When MgPb3Sn2Se6 in P3m1 is calculated with DFT-HSE06, the theoretical direct gap E$_g$,dir is 0.377 eV. We ran DFT-r2SCAN on WPS5 in C2/c and found that its cell length a is 7.577 Å, its unit-cell parameter b is 10.29 Å, its c is 8.643 Å, its volumetric mass density is 4.103 g cm⁻³, its mean nearest-neighbour distance is 2.138 Å and its β (conventional cell) is 115.7 deg. We ran DFT-r2SCAN on PtPdHgIn in Pmmm (at 16 GPa) and found that its volumetric mass density is 15.83 g cm⁻³, its mean nearest-neighbour distance is 2.789 Å, its minimum distance from Pt to its nearest neighbors is 2.789 Å and its relative volume change is -8.215 %. We ran r²SCAN+SOC on Hf$_4$PbC$_2$Se in P$\bar{6}$m2 and found that its density of states N(E) averaged over approximately E$_F$ ± 0.2 eV is 0.277 states/eV per atom. When a 2D sheet of ZrNI (zirconium nitride iodide) (on the lattice of UNI) is calculated with PBEsol+SOC, the theoretical direct gap E$_g$,dir is 1.293 eV. We ran DFT-PBEsol on Sc2CoAl in P4/mmm and found that its K$_0$ is 95 GPa. We ran PET-MAD-S 1.6 (machine-learned potential) on Sc$_6$Sn$_2$As in P$\bar{6}$2m and found that its G$_{Hill}$ is 40.07 GPa, its Young's modulus (Voigt–Reuss–Hill average) is 101.3 GPa, its second-order elastic constant C$_{11}$ is 125.1 GPa, its second-order elastic constant C$_{12}$ is 40.60 GPa, its second-order elastic constant C$_{13}$ is 56.04 GPa and its second-order elastic constant C$_{33}$ is 92.51 GPa. When Ag$_3$AsS$_4$ (silver thioarsenate) in Pmn2$_1$ is calculated with PET-MAD-S 1.6+D3(BJ) (machine-learned potential), the volume is 21.7 Å^3/atom. Measurements on it find a volume of 22.33 Å³/atom (diffraction). We ran DFT-PBEsol on Co$_9$B$_2$Ge$_4$ in I$\bar{4}$2m (+4.5% uniaxial strain along [001]) and found that its magnetic moment is 0.32 μB per atom. When Hf2CN4 in P-3m1 (+1% biaxial strain in the (0001) plane) is calculated with DFT-HSE06, the theoretical energy band gap is 3.51 eV. We ran LAK on YGa3 in Pm-3m (remark: doubtful) and found that its density of states N(E) averaged over approximately E$_F$ ± 0.2 eV is 0.409 states/eV per atom and its mean magnitude of the group velocity on the Fermi surface is 7.144 10⁵ m/s. We ran DFT-HSE06 on CsBH$_2$F$_2$ in P1 and found that its volumetric mass density is 2.798 g cm⁻³, its mean nearest-neighbour distance is 1.608 Å, its cell length a is 5.174 Å, its unit-cell parameter b is 5.572 Å and its c is 7.585 Å.